Task: estimate the r2SCAN result for tetragonal Ni$_2$RhPd (I4/mmm).
Answer: shortest Ni–Pd distance 2.60 Å and shortest Ni–Rh distance 2.60 Å

Q: What does GW (G₀W₀@r2SCAN) give for Lu3TaO7 (P-1)?
A: The computed direct gap E$_g$^dir is 5.76 eV, the VBM quasiparticle weight Z is 0.78, the quasi-particle pole strength at the conduction band bottom is 0.81, the computed band gap including spin-orbit coupling is 5.57 eV and the computed minimum vertical band gap in the presence of SOC is 5.57 eV.

Task: estimate the r2SCAN+rVV10 result for tetragonal InSnBi$_2$ (P4/mmm).
Answer: number of electrons in occupied 5s states per In atom 1.5, indium 5s band centre (filled states only, Fermi level at zero) -4.45 eV, number of electrons in occupied 5p states per In atom 1.6, number of electrons in occupied 5s states per Sn atom 1.8, tin 5s band centre (filled states only, Fermi level at zero) -6.50 eV and number of electrons in occupied 5p states per Sn atom 2.3

Task: estimate the r2SCAN result for Ba2Rh3PtSn4 (P-4m2).
Answer: imaginary part of the dielectric constant due to interband transitions at 3 eV 7.2 and imaginary part of the dielectric constant due to interband transitions at 5 eV 6.7

Q: What does r2SCAN give for monoclinic Sr$_5$Mn$_2$N$_6$ (C2/c)?
A: The dE_g/dP is -31.7 meV/GPa, the computed volume deformation potential of the band gap a$_V$ is 2.52 eV, the computed V(∂E$_g$^dir/∂V) is 2.19 eV, the slope of ln(magnetic moment) vs. ln(volume) is 0.84 and the bulk modulus is 79.5 GPa.

Q: What does r2SCAN+rVV10 give for monoclinic TlInS$_2$ (C2/c)?
A: The mean atomic volume is 27 Å³ per atom.
Measurements on TlInS2 (P63/mmc) find a volume of 23.43 Å³/atom (diffraction).

Q: What does r2SCAN give for ZnAl (R-3m)?
A: The Drude plasma frequency is 10.23 eV, the √⟨v_F²⟩ is 14.3 ×10⁵ m/s, the ρλ is 7.18 ×10⁻¹⁶ Ω m², the minimum unscreened plasma frequency is 9.81 eV, the max. plasma freq. is 11.03 eV and the resistivity–mean free path product along the best axis is 6.42 ×10⁻¹⁶ Ω m².

Q: What does r2SCAN give for tetragonal CrMn$_4$Co$_3$ (P4/mmm)?
A: The average imaginary part of the interband relative permittivity (800–2500 nm) is 37.